[r2SCAN meta-GGA] InGa2AlO6 (No. 15): dω/dP of the highest-frequency phonon = 4.9 cm-1/GPa, mode Grüneisen parameter γ of the highest optical phonon = 1.16, lowest mode Grüneisen parameter γi, excluding modes below 50 cm-1 = -1.4, B = 179 GPa
[r2SCAN meta-GGA] B33 TiNi: dω/dP of the highest-frequency phonon = 3.2 cm-1/GPa, mode Grüneisen parameter γ of the highest optical phonon = 2.08, lowest mode Grüneisen parameter γi, excluding modes below 50 cm-1 = 0.8, B = 165 GPa [experiment: TiNi (B2, Pm-3m): bulk modulus = 140 GPa]
[r2SCAN meta-GGA] BaY2O4 (No. 62): dω/dP of the highest-frequency phonon = 5.5 cm-1/GPa, mode Grüneisen parameter γ of the highest optical phonon = 1.18, lowest mode Grüneisen parameter γi, excluding modes below 50 cm-1 = 0.58, B = 123 GPa
[r2SCAN+rVV10] rock-salt LaSb (No. 225): dω/dP of the highest-frequency phonon = 4.4 cm-1/GPa, mode Grüneisen parameter γ of the highest optical phonon = 2.10, lowest mode Grüneisen parameter γi, excluding modes below 50 cm-1 = 2.1, B = 57 GPa [experiment: bulk modulus = 71.5 GPa (powder, high-pressure X-ray diffraction)]
[r2SCAN meta-GGA] CaAgP (No. 189): dω/dP of the highest-frequency phonon = 6.1 cm-1/GPa, mode Grüneisen parameter γ of the highest optical phonon = 1.67, lowest mode Grüneisen parameter γi, excluding modes below 50 cm-1 = 1.04, B = 73 GPa
[r2SCAN meta-GGA] half-Heusler ScPdSb: dω/dP of the highest-frequency phonon = 4.0 cm-1/GPa, mode Grüneisen parameter γ of the highest optical phonon = 2.06, lowest mode Grüneisen parameter γi, excluding modes below 50 cm-1 = 2.0, B = 109 GPa
[r2SCAN meta-GGA] Ba3CaIrO6 (No. 167): dω/dP of the highest-frequency phonon = 5.1 cm-1/GPa, mode Grüneisen parameter γ of the highest optical phonon = 0.91, lowest mode Grüneisen parameter γi, excluding modes below 50 cm-1 = 0.6, B = 104 GPa
[r2SCAN meta-GGA] PtIn6Ge2O9 (Fm-3m): dω/dP of the highest-frequency phonon = 5.8 cm-1/GPa, mode Grüneisen parameter γ of the highest optical phonon = 1.06, lowest mode Grüneisen parameter γi, excluding modes below 50 cm-1 = 0.6, B = 140 GPa
[r2SCAN meta-GGA] ZnWO4 (No. 13): dω/dP of the highest-frequency phonon = 3.7 cm-1/GPa, mode Grüneisen parameter γ of the highest optical phonon = 0.66, lowest mode Grüneisen parameter γi, excluding modes below 50 cm-1 = 0.26, B = 158 GPa [experiment: bulk modulus = 145 GPa (wolframite)]
[r2SCAN meta-GGA] Mn3Ni2 (No. 123): dω/dP of the highest-frequency phonon = 2.6 cm-1/GPa, mode Grüneisen parameter γ of the highest optical phonon = 1.22, lowest mode Grüneisen parameter γi, excluding modes below 50 cm-1 = 1.1, B = 128 GPa
[r2SCAN meta-GGA] MgRu2O6 (No. 136): dω/dP of the highest-frequency phonon = 5.3 cm-1/GPa, mode Grüneisen parameter γ of the highest optical phonon = 1.38, lowest mode Grüneisen parameter γi, excluding modes below 50 cm-1 = -6.2, B = 201 GPa
[r2SCAN meta-GGA] CaF2-type PtAl2: dω/dP of the highest-frequency phonon = 4.1 cm-1/GPa, mode Grüneisen parameter γ of the highest optical phonon = 1.96, lowest mode Grüneisen parameter γi, excluding modes below 50 cm-1 = 1.96, B = 142 GPa
[r2SCAN meta-GGA] monoclinic SrIrO3 (remark: In frozen waves, with the same functional and other k-points, the mode nearest to the one at 12 cm⁻¹ lies at 46, so that frequency is doubtful): dω/dP of the highest-frequency phonon = 6.2 cm-1/GPa, mode Grüneisen parameter γ of the highest optical phonon = 1.32, B = 139 GPa [experiment: SrIrO3 (Pnma): bulk modulus = 187.1 GPa]
[r2SCAN+rVV10] Bi4InSe7 (P-3m1): dω/dP of the highest-frequency phonon = 2.4 cm-1/GPa, mode Grüneisen parameter γ of the highest optical phonon = 0.42, lowest mode Grüneisen parameter γi, excluding modes below 50 cm-1 = 0.42, B = 32 GPa
[r2SCAN meta-GGA] AlB2-type MgB2 (remark: In frozen waves, with the same functional and other k-points, the mode nearest to the one at 526 cm⁻¹ lies at 547, so that frequency is doubtful): dω/dP of the highest-frequency phonon = 3.0 cm-1/GPa, mode Grüneisen parameter γ of the highest optical phonon = 0.64, lowest mode Grüneisen parameter γi, excluding modes below 50 cm-1 = 0.64, B = 149 GPa [experiment: bulk modulus = 155 GPa (hexagonal MgB2 (AlB2 type), powder, 300 K, synchrotron x-ray diffraction in diamond anvil cell)]
[r2SCAN+rVV10] WZ InP: dω/dP of the highest-frequency phonon = 6.4 cm-1/GPa, mode Grüneisen parameter γ of the highest optical phonon = 1.33, lowest mode Grüneisen parameter γi, excluding modes below 50 cm-1 = -1.9, B = 70 GPa [experiment: InP (zincblende, F-43m): bulk modulus = 71.1 GPa (ultrasonic)]